First-principles data

According to PBE0@PBE, CdGeO7SiSn (No. 1) has a computed direct band gap of 4.746 eV.
According to GW (G₀W₀@PBE), GaAlN2 (P3m1) (+3% biaxial strain in the (0001) plane) has a computed direct band gap of 3.816 eV.
At the PW91 level, Cd2SeTe (No. 115) (biaxially strained by -4.5% in the (001) plane) shows a computed direct band gap of 0.225 eV.
According to HSE06@PBE, F6O4PbZr3 (No. 225) has a computed direct band gap of 5.057 eV.
According to HSE06@PBE, Al3Ga5N8 (No. 156) has a computed direct band gap of 3.741 eV.
At the GFN1-xTB (tight binding) level, B6N5Sb (No. 189) shows a computed direct band gap of 0.273 eV.
According to PBE0+D4, Ca5CdO6 (No. 8) (uniaxial [100] strain of -1.5%) has a computed direct band gap of 4.677 eV.
At the PBE+D3(BJ) level, ZnSO4 (F-43m) shows a computed direct band gap of 4.021 eV.
According to PBE, HfO8Ti2Zr (No. 47) ((001)-plane biaxial strain: +2%, cell clamped out of plane) has a computed direct band gap of 1.830 eV.
At the HSE06@PBE level, Al7As4GaSb4 (No. 8) (biaxially strained by +3% in the (100) plane) shows a computed direct band gap of 0.881 eV.
According to HSE06, AlBP2 (No. 156) has a computed direct band gap of 2.109 eV.
At the HSE06 level, InAlAsSb (Pmm2) shows a computed direct band gap of 0.896 eV.
According to PBE0@PBE, TeZn has a computed direct band gap of 2.788 eV. In experiments on TeZn (F-43m), the band gap is 2.25 eV (cubic, 300 K).
According to HSE06@PBE, zinc-blende GaN (F-43m) (-1.2% biaxial strain in the (110) plane) has a computed direct band gap of 3.106 eV. As measured, unstrained GaN (zincblende, F-43m) has a band gap of 3.23 eV (direct, modulated photoreflectance).
At the PBEsol level, BaO9Pb2Sn3 (No. 123) (uniaxial [110] strain of +3%) shows a computed direct band gap of 1.378 eV.
At the HSE06@PBE level, a two-dimensional (2D) nanosheet of Ga4In2S3Se3 (uniaxial strain of +3% parallel to the shortest primitive vector) shows a computed direct band gap of 2.689 eV.
According to PBEsol0, MgZn4O5 (R3m) (+0.5% biaxial strain in the (0001) plane) has a computed direct band gap of 3.302 eV. When Zn0.8Mg0.2O (alloy, Fm-3m) is measured, the smallest direct gap is 4.73 eV (film, abstract says band gap).
At the HSE06 level, Mo2S3Se (No. 156) shows a computed direct band gap of 1.852 eV.
At the optB86b-vdW level, Mg3S2Te (P3m1) shows a computed direct band gap of 1.294 eV.
According to HSEsol, Ba2TiSnO6 (P4mm) (on the lattice of Pb2TiSnO6) has a computed direct band gap of 3.522 eV.
According to HSE06, O4SiTi (No. 65) ((001)-plane biaxial strain: +2%, cell clamped out of plane) has a computed direct band gap of 2.615 eV.
At the PBE+D3(BJ) level, AlB7N8 (No. 25) shows a computed direct band gap of 2.690 eV.
According to PBEsol, GeMg4N8Si2Sn (No. 1) (uniaxial [100] strain of +2.25%) has a computed direct band gap of 2.735 eV.
According to HSE06, wurtzite AsGa (No. 186) has a computed direct band gap of 0.937 eV. As measured, AsGa (zincblende, F-43m) has a band gap of 1.42 eV (300 K, spectroscopic ellipsometry).
According to r²SCAN, La5O9Sc (No. 156) has a computed direct band gap of 3.809 eV.
According to PBE+D3(BJ), O4SiSn (No. 4) has a computed direct band gap of 2.675 eV.
At the HSE06@PBE level, Al2O3 (No. 160) (P = 7.5 GPa) shows a computed direct band gap of 6.254 eV. When Al2O3 (α, R-3c) at ambient pressure is measured, the band gap is 8.8 eV (direct).
According to GLLB-SC, HfPtS2Se2 (No. 156) (uniaxial [1-100] strain of -1%) has a computed direct band gap of 1.848 eV.
At the HSE06@PBE level, Mg2O3Zn (No. 12) (biaxially strained by -2% in the (010) plane) shows a computed direct band gap of 5.142 eV.
According to LDA, BaCOSn (No. 156) (P = 4 GPa) has a computed direct band gap of 0.753 eV.
At the HSEsol level, Ba2BiO6Y (No. 123) shows a computed direct band gap of 1.862 eV.
At the PBEsol+D3(BJ) level, GeO6SnZn2 (No. 146) (uniaxial [0001] strain of +3%) shows a computed direct band gap of 1.208 eV.